First-principles data

When orthorhombic CSi₅ (No. 38) is calculated with PBE, the volume is 16.9 Å³/atom.
When rhombohedral NiW (No. 166) is calculated with EAM (force field), the volume is 14.4 Å³/atom.
When Ga3B3N4P2 (P3m1) (at 3 GPa) is calculated with rev-vdW-DF2, the density of states within about 0.4 eV of the Fermi level is 0.258 states/eV per atom.
When orthorhombic LuSnZn (No. 46) is calculated with SevenNet-0 (machine-learned potential) (remark: doubtful: it relaxed to a cell whose proportions differ from the given one's by over 8%), the lowest optical phonon at the zone centre (negative if imaginary) is 20.73 cm⁻¹.
We ran PET-MAD-S 1.6+D3(BJ) (machine-learned potential) on rhombohedral Al₃As₃BiGa (No. 160) and found that its lowest optical phonon at the zone centre (negative if imaginary) is 39.33 cm⁻¹.
When tetragonal O₃W (No. 113) is calculated with PBE (remark: doubtful), the hole mass (harmonic mean over directions) is 1.730 m_e.
When tetragonal Al₄CuRu (No. 129) (+2% biaxial strain in the (001) plane) is calculated with PBEsol, the density of states within about 0.4 eV of the Fermi level is 0.423 states/eV per atom.
When TiNbGe2Si2 (C2) (+1.6% biaxial strain in the (100) plane) is calculated with PBE, the longest distance from Ge to its first shell of neighbours is 3.434 Å and the strain normal to the (100) plane is -0.671 %.
We ran PET-MAD-S 1.6 (machine-learned potential) on tetragonal CuTi (No. 129) (-4.5% biaxial strain in the (001) plane) (remark: without LO-TO splitting) and found that its highest zone-center phonon frequency is 304 cm-1.
When trigonal NbSSe₃Ta (No. 156) (+3% biaxial strain in the (0001) plane) is calculated with PBE+D3(BJ), the calculated band gap is 0.00 eV.
When C15 HfNi2 (Fd-3m) is calculated with PET-OMat-S (machine-learned potential), the lowest optical phonon at the zone centre (negative if imaginary) is 82.49 cm⁻¹.
When orthorhombic NbO₈TaTl₆ (No. 38) is calculated with PBE, the mean electron effective mass is 0.60 m_e.
We ran PBEsol on orthorhombic NbO₄Ti (No. 51) (-0.75% uniaxial strain along [010]) and found that its calculated band gap is 0.00 eV.
We ran PBEsol on orthorhombic Si₄VW (No. 65) (remark: doubtful: it includes the strain energy of another functional's geometry) and found that its formation energy is -0.48 eV/atom.
When monoclinic C₂CsLuO₆ (No. 15) (+1% uniaxial strain along [100]) is calculated with HSE06@PBE, the calculated band gap is 6.55 eV.
When hcp Ta (No. 194) is calculated with r²SCAN, the volume is 18.6 Å³/atom. In experiments on Ta (P-421m), the volume is 18.41 Å³/atom (diffraction).
When WMoS2Te2 (P-6m2) (-3% uniaxial strain along [1-100]) is calculated with LDA, the energy relative to the unstrained cell is 11.86 meV/atom and the uniaxial stress, positive in tension is -6.212 GPa.
We ran r²SCAN on triclinic CGe₅Si₄Sn₂ (No. 1) and found that its lattice constant a is 3.925 Å, its lattice constant b is 6.797 Å, its lattice constant c is 10.33 Å, its density is 4.705 g/cm³, its mean distance to the nearest neighbour is 2.273 Å and its shortest distance from Sn to its first shell of neighbours is 2.374 Å.
When tetragonal AlAs₈Ga₆In (No. 121) (+0.5% uniaxial strain along [100]) is calculated with LDA, the volume is 22.8 Å³/atom.
When Sc2YN3 (C2/m) is calculated with PBE, the mean distance from the Y site to its 6 nearest neighbours is 2.368 Å.
We ran PET-OMat-S (machine-learned potential) on 2H-Ge (+2.4% uniaxial strain along [11-20], other dimensions held) (remark: without LO-TO splitting) and found that its highest zone-center phonon frequency is 271 cm-1. In experiments on unstrained Ge (4-layer polytype, P63/mmc), the highest zone-centre phonon is 299 cm⁻¹ (powder, Raman).
When rhombohedral Si₉Sn (No. 160) (on the lattice of GeSi9) is calculated with SCAN, the calculated band gap is 0.00 eV.
When 4H-CSi is calculated with GFN1-xTB (tight binding), the volume is 11.3 Å³/atom. When CSi (R3m) is measured, the volume is 10.36 Å³/atom (diffraction).
We ran PBE+D3(BJ) on Cu2O (Pn-3m) (+1.5% uniaxial strain along [001]) and found that its energy relative to the unstrained cell is 0.172 meV/atom and its uniaxial stress, positive in tension is 0.314 GPa.
When BeCd3S2Se2 (P3m1) is calculated with PBE, the mean electron effective mass is 0.14 m_e.
We ran rev-vdW-DF2 on MoSnS4 (P-3m1) and found that its density of states within about 0.2 eV of the Fermi level is 0.236 states/eV per atom.
We ran PBEsol on orthorhombic GeHfO₄ (No. 31) and found that its longest distance from Hf to its first shell of neighbours is 2.100 Å.
We ran PBEsol on monoclinic GeSi₂ (No. 12) and found that its volume is 20.9 Å³/atom.
We ran GFN1-xTB (tight binding) on monoclinic Mo₄S₇Se (No. 8) (+1.5% uniaxial strain along [010]) (remark: doubtful: it relaxed to a cell whose proportions differ from the given one's by over 8%) and found that its volume is 18.4 Å³/atom.
When cubic O₃SrTi (No. 221) (+2% uniaxial strain along [110]) is calculated with GW (G0W0@PBE), the calculated smallest direct gap is 3.515 eV. Experiment gives unstrained O3SrTi (cubic perovskite, Pm-3m) a smallest direct gap of 3.75 eV (Γ-Γ).
When B2 AlRu (No. 221) (+1% biaxial strain in the (001) plane) is calculated with LDA, the density of states within about 0.2 eV of the Fermi level is 0.800 states/eV per atom and the mean Fermi velocity is 5.516 10⁵ m/s.
When Ge3SiO8 (P2/m) is calculated with PBE+D3(BJ), the hole mass (harmonic mean over directions) is 1.292 m_e.